First-principles data

## tetragonal Ir₄Mg₂Si₄Sr [I-42m], at 5 GPa
MS0 results
volume: 17.2 Å³/atom

## Ca2Cu5Al2 [P4/mmm]
r²SCAN results
volume: 17.2 Å³/atom

## Pd7In [I4/mmm], at 7.5 GPa
OFR2 results
volume: 14.6 Å³/atom

## C4Cl6 [R-3m], at 4.5 GPa
HSE06+D3 results
volume: 18.2 Å³/atom

## orthorhombic AlCu₂Rh₂Ti₃ [Pmm2], ε_biax = +1.6% in the (001) plane
MACE-MPA-0 (machine-learned potential) results
volume: 14.8 Å³/atom

## tetragonal Al₂As₃In₄Sb₃ [P-4m2], ε_biax = +1.2% in the (001) plane
r²SCAN results
volume: 30.1 Å³/atom

## tetragonal Ir₃PdSc₂Si₄ [P-4m2]
PBEsol+U results
volume: 15.7 Å³/atom

## trigonal Hf₂N₄Ta₃ [P-3m1]
PBEsol results
volume: 11.8 Å³/atom

## Zn3PrBi2 [P-3m1], +2.4% biaxial strain in the (0001) plane
PBEsol results
volume: 23.1 Å³/atom

## orthorhombic Al₅As₆Ga [Pmm2], at 0.5 GPa
PET-OMat-S (machine-learned potential) results
volume: 23.4 Å³/atom

## orthorhombic ordered Ba₀.₅Sr₀.₅CaZnN₂ [Amm2]
PET-MAD-S 1.6 (machine-learned potential) results
volume: 18.6 Å³/atom

## trigonal Ge₂Ni₇Si₂ [P3m1]
r²SCAN results
volume: 11.7 Å³/atom

## monoclinic tetrafluorobenzene (C₆H₂F₄) [P2₁/c]
r²SCAN+D3(BJ) results
volume: 10.9 Å³/atom
experiment: volume 11.81 Å³/atom (173 K, diffraction)

## WZ indium arsenide, ε_biax = +1.6% in the (10-10) plane
SCAN+rVV10 results
volume: 28.6 Å³/atom
experiment: unstrained InAs (F-43m): volume 27.79 Å³/atom (diffraction)

## orthorhombic Co₅RuW₂ [Amm2], [010] axis strained uniaxially by +3%
PET-OMat-S (machine-learned potential) results
volume: 12.2 Å³/atom

## tetragonal C₄V₃W [P4/mmm]
r²SCAN results
volume: 9.3 Å³/atom